Simulation summary

Sc2RuIr in P4/mmm by BEEF-vdW (remark: without LO-TO splitting) => highest phonon wavenumber at q = 0 (without LO–TO splitting) 320 cm⁻¹
α′-Ag$_3$In, +1% uniaxial strain along [111] by WC (remark: doubtful: the k-mesh, or the interpolation on it, may be too coarse; without LO-TO splitting) => highest phonon wavenumber at q = 0 (without LO–TO splitting) 165 cm⁻¹
orthorhombic Si$_4$C$_3$Ge in #25 by DFT (PBEsol) (remark: without LO-TO splitting) => highest phonon wavenumber at q = 0 (without LO–TO splitting) 798 cm⁻¹
ZrAl3-type Pd$_3$In in #139, +1% biaxial strain in the (100) plane by DFT (PBEsol) (remark: without LO-TO splitting) => highest phonon wavenumber at q = 0 (without LO–TO splitting) 204 cm⁻¹
tetragonal LiBaAlSb$_2$ in #119 by DFT (PBEsol) (remark: without LO-TO splitting) => highest phonon wavenumber at q = 0 (without LO–TO splitting) 340 cm⁻¹
tetragonal TiPd$_7$ in #139, +1.2% biaxial strain in the (100) plane by DFT (r2SCAN) (remark: without LO-TO splitting) => highest phonon wavenumber at q = 0 (without LO–TO splitting) 218 cm⁻¹
rhombohedral Ge$_3$Si$_7$ in #160, +1.5% biaxial strain in the (0001) plane, other dimensions held by MACE-MPA-0 (machine-learned potential) (remark: without LO-TO splitting) => highest phonon wavenumber at q = 0 (without LO–TO splitting) 403 cm⁻¹; vs expt.: Ge3Si7 (alloy, Fd-3m): highest zone-centre phonon 499 cm⁻¹ (film, Raman)
Ga5AlAs4Sb2 in Pmm2, on the lattice of Ga5AlP4Sb2 by DFT (PBEsol) (remark: without LO-TO splitting) => highest phonon wavenumber at q = 0 (without LO–TO splitting) 380 cm⁻¹
GeSiC in P3m1, at 6 GPa by DFT (PBEsol) (remark: without LO-TO splitting) => highest phonon wavenumber at q = 0 (without LO–TO splitting) 743 cm⁻¹
rhombohedral PtTe in #160 by optB88-vdW (remark: without LO-TO splitting) => highest phonon wavenumber at q = 0 (without LO–TO splitting) 184 cm⁻¹; vs expt.: PtTe (R-3m): highest zone-centre phonon 185.1 cm⁻¹ (film, Raman)
monoclinic LuSbO$_4$ in #14 by DFT (PBEsol) (remark: without LO-TO splitting) => highest phonon wavenumber at q = 0 (without LO–TO splitting) 727 cm⁻¹
trigonal MgLaNi$_2$P$_2$ in #164 by DFT (PBEsol) (remark: without LO-TO splitting) => highest phonon wavenumber at q = 0 (without LO–TO splitting) 326 cm⁻¹
SrTe in P63/mmc, at 6 GPa by DFT (PBEsol) (remark: without LO-TO splitting) => highest phonon wavenumber at q = 0 (without LO–TO splitting) 187 cm⁻¹
hexagonal Zr$_3$Sn in #194 by DFT (PBEsol) (remark: without LO-TO splitting) => highest phonon wavenumber at q = 0 (without LO–TO splitting) 200 cm⁻¹
MgAg2ZrSe4 in I-42m by DFT (PBEsol) (remark: without LO-TO splitting) => highest phonon wavenumber at q = 0 (without LO–TO splitting) 263 cm⁻¹
tetragonal AuPt$_2$Zn in #119, -2% biaxial strain in the (001) plane by DFT (PBEsol) (remark: without LO-TO splitting) => highest phonon wavenumber at q = 0 (without LO–TO splitting) 182 cm⁻¹
tetragonal Co$_2$ZrGe$_2$ in #139, -1.6% biaxial strain in the (110) plane by PET-OMat-S (machine-learned potential) (remark: without LO-TO splitting) => highest phonon wavenumber at q = 0 (without LO–TO splitting) 340 cm⁻¹
tetragonal Na$_2$InGaTe$_4$ in #121 by DFT (r2SCAN) (remark: without LO-TO splitting) => highest phonon wavenumber at q = 0 (without LO–TO splitting) 217 cm⁻¹
trigonal BaSrAg$_2$Ga$_2$ in #164 by DFT (PBEsol) (remark: without LO-TO splitting) => highest phonon wavenumber at q = 0 (without LO–TO splitting) 156 cm⁻¹
tetragonal LaPtAsO in #129 by MACE-MPA-0 (machine-learned potential) (remark: without LO-TO splitting) => highest phonon wavenumber at q = 0 (without LO–TO splitting) 384 cm⁻¹
monoclinic Y$_5$Ge in #12 by DFT (PBEsol) (remark: without LO-TO splitting) => highest phonon wavenumber at q = 0 (without LO–TO splitting) 224 cm⁻¹
orthorhombic Sr$_2$ZnSbBi in #59 by DFT (PBEsol) (remark: without LO-TO splitting) => highest phonon wavenumber at q = 0 (without LO–TO splitting) 199 cm⁻¹
monoclinic Ti$_2$Mo$_2$N$_3$ in #12 by DFT (PBEsol) (remark: without LO-TO splitting) => highest phonon wavenumber at q = 0 (without LO–TO splitting) 675 cm⁻¹
NbRhCo2 in P4/mmm by DFT (r2SCAN) (remark: without LO-TO splitting) => highest phonon wavenumber at q = 0 (without LO–TO splitting) 255 cm⁻¹